Computed values

According to r²SCAN+SOC, trigonal Ta3Ge2Sn (space group P3m1, no. 156) has a DOS within ~0.4 eV of E_F of 0.610 states/eV per atom.

According to DFT (r2SCAN), In3GaP2As2 (space group P3m1) has a lowest optical-branch frequency at the BZ center (negative for an imaginary mode) of 41.96 1/cm, an isotropic average of the lattice thermal conductivity tensor at 300 K of 24.97 W/(m K), a lattice thermal conductivity perpendicular to the c axis at 300 K of 26.36 W/(m K), a lattice thermal conductivity parallel to c (300 K) of 22.19 W/(m K) and a lattice thermal conductivity (κ_xx + κ_yy + κ_zz)/3 at 300 K with one isotope per element of 25.12 W/(m K).

According to PET-OMat-S (machine-learned potential), hexagonal RbCdCl3 (space group P6_3/mmc, no. 194) (-1.5% equibiaxial strain in (10-10)) has a V/N of 30.3 Å3/atom. In the lab, unstrained RbCdCl3 (Pnma) shows a volume of 26.90 Å³/atom (diffraction).

According to DFT-PBEsol, monoclinic AlNbO4 (space group C2/m) (+2% biaxial strain in the (001) plane, other dimensions held) has a static dielectric constant of 15.1. Experimentally, unstrained AlNbO4 (C2/m) has a static permittivity of 12 (ceramic, microwave frequency).